DFT results

crystal; symmetry; system; functional; remark; result; experiment
Ti₃ZrSi₈; #38; +1.5% uniaxial strain along [100]; rev-vdW-DF2; doubtful: the average over energy may be far from the value at the Fermi level itself, and can even change the other way; density of states within about 0.4 eV of the Fermi level 0.293 states/eV per atom; -
Zn₇S₅Se₂; #119; +2.25% shear strain between [001] and [100]; Stillinger-Weber (force field); -; "energy relative to the unstrained cell 1.054 meV/atom; shear stress 0.729 GPa"; -
TaRuO₄; #65; -; DFT (LDA); -; density of states within about 0.2 eV of the Fermi level 0.635 states/eV per atom; -
AlIn₃O₆; #146; -2.4% biaxial strain in the (10-10) plane; PBE0@PBE; -; theoretical band gap 3.9 eV; -
In₂NAs; #115; on the lattice of In2NP; hybrid DFT (HSE06); -; theoretical band gap 0.0 eV; -
Cu₃Ca₂O₄Cl₂; #139; -; hybrid DFT (HSE06); -; net magnetic moment 0.3 μB/atom; -
monoclinic HfO2; P21/c; -; DFT (PBE); -; theoretical smallest direct gap 4.145 eV; smallest direct gap = 5.61 eV (monoclinic, powder, 300 K, diffuse reflectance)
Ga₃InO₆; #7; -; DFT (LDA); doubtful: it includes the strain energy of another functional's geometry; formation energy -2.0 eV/atom; -